Calculated properties

When the (100) surface of Li4OBr2 (space group I4/mmm) (3.9 Å thick) is calculated with HSE12s, the computed smallest direct gap is 5.421 eV.

We ran HISS on a 2D sheet of SnTeS4 (space group Pmn2_1) (3-layer stack) and found that its computed smallest direct gap is 1.735 eV and its hole mass (harmonic mean over directions) is 0.514 m_e.

We ran HSE06 hybrid DFT on the (100) surface of Sr2ZnPAs (space group Cmc21) (6.3 Å film) and found that its computed smallest direct gap is 0.760 eV.

We ran HSE03 on the (110) surface of Mg2CdN2 (space group I4/mmm) (6.6 Å film) and found that its computed smallest direct gap is 1.351 eV.

We ran r2SCAN meta-GGA on a 2D sheet of uranyl difluoride (UO2F2) (space group R-3m) (2-layer stack) and found that its computed smallest direct gap is 2.777 eV.

We ran mBEEF on the (100) surface of BaAg2SnS2Se2 (space group C2) (12.3 Å film) and found that its computed smallest direct gap is 1.164 eV.

We ran HISS on the (001) surface of Ca2BN2F (space group Pnma) (14.9 Å thick) and found that its computed smallest direct gap is 4.014 eV.

When Rb2CuTaSe4 (space group Fddd) is calculated with HSE06 hybrid DFT, the computed smallest direct gap is 3.074 eV.

When K2CuVS4 (space group Fddd) is calculated with HSE06 hybrid DFT, the computed smallest direct gap is 2.512 eV.

When the (100) surface of AlBP2 (space group Pmn2_1) (12.1 Å thick) is calculated with HSE06 hybrid DFT, the computed smallest direct gap is 2.451 eV.

When a film with its surfaces parallel to the (10-10) planes of PbSnS2 (approximately 8 Å thick, {211} in cubic notation, with zinc replacing the outermost lead) is calculated with N12-SX, the computed smallest direct gap is 1.045 eV.

We ran HISS on the (100) surface of MgZnO2 (space group P4/nmm) (7.5 Å thick) and found that its computed smallest direct gap is 2.892 eV. Measurements on MgZnO2 (alloy, P63mc) find a band gap of 4.5 eV (film).